PBE run on ordered Hf0.5Zr0.5N (No. 187), (11-20) facet, 9.5 Å thick film finished: work function = 3.84 eV
GW (G0W0@PBE) run on ordered Ga1.5Al0.5O3 (No. 146) finished: theoretical band gap = 4.94 eV; vs lab value: Ga1.5Al0.5O3 (alloy, monoclinic beta, C2/m): band gap = 5.15 eV (film, XPS energy loss onset)
PBE run on anatase-type ZrO2 (No. 141), (110) facet, 7.1 Å thick film finished: theoretical band gap = 3.30 eV; vs lab value: bulk ZrO2 (phase not stated): band gap = 5.8 eV
RPBE run on Ca2CuO2Br2 (I4/mmm), sheet, 1 layer finished: density of states within about 0.2 eV of the Fermi level = 0.120 states/eV per atom
r2SCAN run on O2 Si1 (No. 141), (100) facet, 7.0 Å thick film finished: surface energy = 1.38 J/m²; vs lab value: O2 Si1 (amorphous, fused silica): mean surface energy = 0.3 J/m² (approximate, solid-vapour)
MACE-MPA-0 (machine-learned potential) run on As2 O7 Si1 (No. 14) finished: volume = 11.3 Å³ per atom
PBEsol run on ordered MoSe0.25S0.75Te, tantalum dopant on a molybdenum site (TaMo) (next to 2 S, 1 Se and 3 Te) in a sheet, 1 of 16 replaced finished: lattice constant a = 6.691 Å, height between the outermost atoms = 3.562 Å, mean distance from the doped site to its 6 nearest neighbours = 2.615 Å, change in area per atom = 0.959 %
SevenNet-l3i5 (machine-learned potential) run on GaAlAsSb (Pm) finished: shear modulus (Hill average) = 23.59 GPa, Young's modulus (Hill average) = 61.54 GPa, Poisson's ratio (Hill average) = 0.304, Vickers hardness (empirical estimate) = 3.563 GPa